mTASK gives KNaNb2O6 (Pm, No. 6) (-1.5% biaxial strain in the (001) plane) a calculated smallest direct gap of 3.967 eV.
SCAN+rVV10 predicts that ZrIrGe (P-62m, No. 189) (remark: doubtful: it includes the strain energy of another functional's geometry) has a formation energy of -1.07 eV per atom.
Measurements on MoTe2 (P63/mmc) find a smallest direct gap of 1.06 eV (roughly, as the A exciton's energy, at an unstated temperature, by spectroscopic ellipsometry, on exfoliated multilayer flakes). evGW0@PBEsol predicts that 2H-MoTe2 (+3% shear strain between [1-100] and [0001]) has a calculated smallest direct gap of 1.397 eV.
rVV10 gives Cd2SnGeBr8 (P-1, No. 2) a mean electron effective mass of 0.49 electron masses.
DFT-PBEsol predicts that ScBiS2 (C2/c, No. 15) has a density of states within about 0.2 eV of the Fermi level of 0.134 states/eV per atom.
vdW-DF gives Cu2MnSnSSe3 (Cm, No. 8) (remark: doubtful: it includes the strain energy of another functional's geometry) a formation energy of -0.34 eV per atom.
RS-DDH gives Fr2PdH6 (Fm-3m, No. 225) (at 1 GPa) a calculated band gap of 5.65 eV.
hybrid DFT (HSE06) predicts that La2Pd2Sn (Immm, No. 71) has a lowest optical phonon at the zone centre (negative if imaginary) of 81.71 cm⁻¹.
DFT (r2SCAN) predicts that LiCaZnF6 (P312, No. 149) has a formation energy of -2.93 eV per atom.
LDA (VWN) predicts that Hf2IrNi3 (R-3m, No. 166) has a density of states within about 0.2 eV of the Fermi level of 0.789 states/eV per atom.
hybrid DFT (HSE06) predicts that LaAuAl3 (I4mm, No. 107) (remark: doubtful: it includes the strain energy of another functional's geometry) has a formation energy of -0.74 eV per atom.
DFT (LDA) predicts that SeO2 (P42/mbc) has a calculated smallest direct gap of 3.447 eV.
mBEEF gives KLiPdF6 (P312, No. 149) (on the lattice of RbLiPdF6) a calculated smallest direct gap of 3.080 eV.
DFT (r2SCAN) gives NiSiO3 (R-3, No. 148) (-1.5% uniaxial strain along [0001]) a largest spin moment on one atom of 1.678 μB, an energy relative to the unstrained cell of 2.104 meV/atom and a uniaxial stress, positive in tension of -5.160 GPa.
DFT (r2SCAN) gives Mg2KInS4 (I-42m, No. 121) a lowest optical phonon at the zone centre (negative if imaginary) of 87.39 cm⁻¹, a mean electronic relative permittivity of 4.130, a long-wavelength refractive index (mean over directions) of 2.032 and a birefringence (extraordinary less ordinary index) of -0.027.
r2SCAN+rVV10 predicts that La2Ir2Ni (Immm, No. 71) has a formation energy of -0.59 eV per atom.